{"compound": "WAs2", "space_group": "C2/m, #12", "method": "WC", "electronic density of states near the Fermi level (within about 0.2 eV) [states/eV per atom]": 0.392}
{"compound": "Hf2Pd", "space_group": "I4/mmm, #139", "system": "-0.5% (001) biaxial strain", "method": "r²SCAN", "volume per atom [Å³ per atom]": 19, "experiment": "unstrained Hf2Pd (I4/mmm): volume 19.48 Å³/atom (diffraction)"}
{"compound": "AlBPSb", "space_group": "P3m1, #156", "method": "PBEsol", "calculated E_gap [eV]": 0.6}
{"compound": "BeTe", "space_group": "F-43m, #216", "system": "-2% uniaxial deformation along [111]", "method": "RPBE+D3", "average electron effective mass [m0]": 0.29}
{"compound": "MgAg", "space_group": "Pm-3m, #221", "system": "constrained to the YAg lattice", "method": "PBEsol", "electronic density of states near the Fermi level (within about 0.2 eV) [states/eV per atom]": 0.331, "average Fermi velocity [10⁵ m/s]": 12.74}
{"compound": "ZrTiW2N4", "space_group": "I-4m2", "method": "SCAN", "remark": "doubtful: it includes the strain energy of another functional's geometry", "formation energy from the elements [eV/atom]": -0.8}
{"compound": "zinc-blende ZnS", "space_group": "F-43m, #216", "method": "PBE", "volume per atom [Å³ per atom]": 20, "experiment": "volume 19.78 Å³/atom (diffraction)"}
{"compound": "SrMg2As2", "space_group": "P-3m1, #164", "method": "r2SCAN0", "calculated minimum direct energy gap [eV]": 3.451}